| crystal | space group | system | theory | remark | atomic volume [Å^3/atom] | expt. |
|---|---|---|---|---|---|---|
| Pb2STe | C2/m | -3% uniaxial strain along [001] | PET-OMat-S (machine-learned potential) | - | 30.8 | - |
| rock-salt GaAs | Fm-3m | - | GFN1-xTB (tight binding) | - | 19.7 | GaAs (F-43m): volume 22.59 Å³/atom (diffraction) |
| bixbyite-type V₂O₃ | - | - | SevenNet-l3i5 (machine-learned potential) | - | 11.0 | V2O3 (R-3c): volume 9.91 Å³/atom (diffraction) |
| zinc-blende InP | F-43m | - | GFN1-xTB (tight binding) | - | 26.7 | volume 25.27 Å³/atom (diffraction) |
| Sr₂TiSnO₆ (strontium titanium tin oxide) | P4/mmm | at 4 GPa | GGA-PBEsol | - | 12.3 | - |
| GaZrTaO₆ (gallium zirconium tantalum oxide) | P4₂nm | at 7.5 GPa | GGA-PBE | - | 11.4 | - |
| CrB (chromium boride) | Cmcm | -1% uniaxial strain along [010] | GGA-PBEsol | - | 8.1 | unstrained CrB (Cmcm): volume 8.50 Å³/atom (diffraction) |
| Ta₃Nb₃As₂P₄ | Cm | - | GGA-PBE | - | 16.5 | - |
| TaWAs2Cl2 | P-6m2 | at 6 GPa | PBE+D3(BJ) | - | 17.0 | - |
| GeSi₃O₈ | P3 | - | GGA-PBEsol | - | 16.3 | - |
| PtNi6 | R-3m | spins alternating (11-20) planes | GGA-PBE | - | 11.8 | - |
| cubic SrHfO₃ | Pm3̄m | - | SevenNet-0 (machine-learned potential) | - | 14.2 | - |
| Cd₂SSe | P4/mmm | +0.8% uniaxial strain along [001] | PBEsol+SOC | - | 21.1 | - |
| intermetallic AlAg | C2/m | -0.5% biaxial strain in the (100) plane | GGA-PBE | - | 16.9 | unstrained AlAg (R-3m): volume 17.18 Å³/atom (diffraction) |
| ZnSiO₃ | C2/m | -1.6% biaxial strain in the (010) plane | rigid-ion Morse (force field) | doubtful: it relaxed to a cell whose proportions differ from the given one's by over 8% | 10.6 | unstrained ZnSiO3 (C2/c): volume 11.05 Å³/atom (diffraction) |
| PbTiO₂S | P4mm | - | PW91 | - | 17.1 | - |